Simulation summary

- Cu3N (space group Pm-3m), +1.5% uniaxial strain along [111]: DFT-PBEsol volume 14 Å³ per atom [lab value: unstrained Cu3N (Pm-3m): volume = 13.87 Å³/atom (diffraction)]
- O₇Si₂SrTi (space group Cmcm, orthorhombic), -0.75% uniaxial strain along [001]: DFT (r2SCAN) volume 12 Å³ per atom
- Ge3SSe2 (space group C2/c): DFT (r2SCAN) volume 21 Å³ per atom
- Pb2Sn2SeTe3 (space group R3m), -0.5% biaxial strain in the (0001) plane: hybrid DFT (HSE06) volume 32 Å³ per atom
- ordered AlP₀.₇₅Sb₀.₂₅ (space group Pmm2, orthorhombic): GFN1-xTB (tight binding) volume 22 Å³ per atom
- ordered Sc₀.₅Al₀.₅N (space group Pmmn, orthorhombic), -1.5% uniaxial strain along [100]: AM05 volume 10 Å³ per atom
- HfN₄TiZr₂ (space group Pmmm, orthorhombic): DFT (r2SCAN) volume 11 Å³ per atom
- ordered Al₀.₂₅In₀.₇₅Se (space group Pm3̄m, cubic): DFT (LDA) volume 23 Å³ per atom